Hf1 O6 Sn1 Zn2 in P21/c, no. 14 | DFT (PBEsol) | calculated bandgap 2.4 eV
potassium tetrachloroferrate(III) (KFeCl4) in P21/c, no. 14, antiferromagnetic order between adjacent (010) planes | r2SCAN meta-GGA | ρ 2.255 g cm⁻³ | avg. NN distance rNN 2.369 Å
baddeleyite (zirconia) | r2SCAN meta-GGA | calculated direct gap Eg,dir 4.180 eV [experiment: smallest direct gap = 5.3 eV (monoclinic, electron energy loss spectroscopy)]
Cs1 F6 Na1 Pb2 in R3, no. 146 | DFT (PBE) | ρ 5.493 g cm⁻³ | avg. NN distance rNN 2.492 Å | length of lattice vector a 6.528 Å | lattice parameter c 16.82 Å | avg. NN distance at the Na site (6 neighbors) 2.456 Å
SnSiO4 in Cc, +3.6% shear strain between [010] and [001] | DFT (PBEsol) | calculated direct gap Eg,dir 3.054 eV
C1 Si3 in P3m1, no. 156, [0001]–[1-100] shear strain: +3.6% | Tersoff (force field) | E(ε) − E(0) 3.964 meV atom⁻¹ | stress in shear 2.449 GPa
C1 Cr1 N1 Nb1 in P4/mmm, no. 123 | MACE-MPA-0 (machine-learned potential) (remark: not the ground state) | formation enthalpy -0.4 eV per atom
Zn2SSe in P-4m2 | Stillinger-Weber (force field) | mean atomic volume 21 Å^3/atom
Bi1 S1 Sb1 Te2 in Pm, no. 6, +0.75% biaxial strain parallel to (001) | B3LYP | calculated bandgap 1.0 eV
tin disulfide (SnS2), two-dimensional structure, biaxial strain ε∥ = +3% | DFT-LDA | avg. NN distance rNN 2.578 Å | distance between the outermost atomic planes 2.854 Å | shortest Sn–neighbor distance in the first coordination shell 2.578 Å | maximum distance from Sn to its first-shell neighbors 2.578 Å
Ga2 O5 Zn2 in P63/mmc, no. 194 | SevenNet-0 (machine-learned potential) | formation enthalpy -1.7 eV per atom
Cd1 O4 Zn3 in Cm, no. 8, (001) in-plane biaxial strain of +3.6%, no out-of-plane cell relaxation | DFT (PBEsol) | avg. NN distance rNN 2.037 Å | shortest Zn–neighbor distance in the first coordination shell 1.988 Å | maximum distance from Zn to its first-shell neighbors 2.079 Å
Hf1 O4 Sn1 in Cmmm, no. 65 | r2SCAN meta-GGA (remark: doubtful: it includes the strain energy of another functional's geometry) | formation enthalpy -2.9 eV per atom
Al1 In1 Mg1 O4 in R3m, no. 160, +2% uniaxial deformation along [1-100] | DFT (PBE) | calculated direct gap Eg,dir 2.638 eV
CdSc2O4 in Fd-3m, on the lattice of CdIn2O4 | SCAN | calculated direct gap Eg,dir 2.819 eV
Mo2 Nb1 Ti1 in Imm2, no. 44, (001) in-plane biaxial strain of +2.4%, no out-of-plane cell relaxation | DFT-LDA | near-Fermi-level density of states (DOS, window half-width ≈ 0.2 eV) 0.949 states/eV per atom
Al2 As2 Bi1 In2 Sb1 in Pmm2, no. 25 | DFT (PBE) | mean atomic volume 30 Å^3/atom
Ge5 N8 Si1 in I-4, no. 82, +1.2% biaxial strain parallel to (001) | PET-MAD-S 1.6 (machine-learned potential) | E(ε) − E(0) 2.885 meV atom⁻¹ | average in-plane normal stress (+ tensile, − compressive) 3.500 GPa
B1 Ge1 Mn2 in Pmn21, no. 31 | MACE-MPA-0 (machine-learned potential) | mean atomic volume 11 Å^3/atom
MnFeIn4O8 in F-43m, -1% biaxial strain in the (001) plane | DFT (PBEsol) (remark: not the ground state) | net spin moment 0.7 μ_B/atom
tetragonal lead titanate in P4mm, no. 99, -1% biaxial strain parallel to (110) | DFT (PBE) | mean atomic volume 14 Å^3/atom [experiment: unstrained PbTiO3 (P4mm): volume = 12.68 Å³/atom (298 K, diffraction)]
alpha-silver orthovanadate, -2.25% biaxial strain parallel to (001) | r2SCAN meta-GGA | ε⊥ (normal to the (001) plane) 2.590 %
Bi1 O2 S1 Sc1 in I4mm, no. 107 | DFT (PBEsol) | orientationally averaged effective hole mass (harmonic average) 0.642 mₑ
Ga1 In1 O3 in R-3, no. 148, -1.6% uniaxial deformation along [1-100] | DFT (PBE) | mean atomic volume 11 Å^3/atom [experiment: unstrained Ga1 In1 O3 (P63/mmc): volume = 11.42 Å³/atom (diffraction)]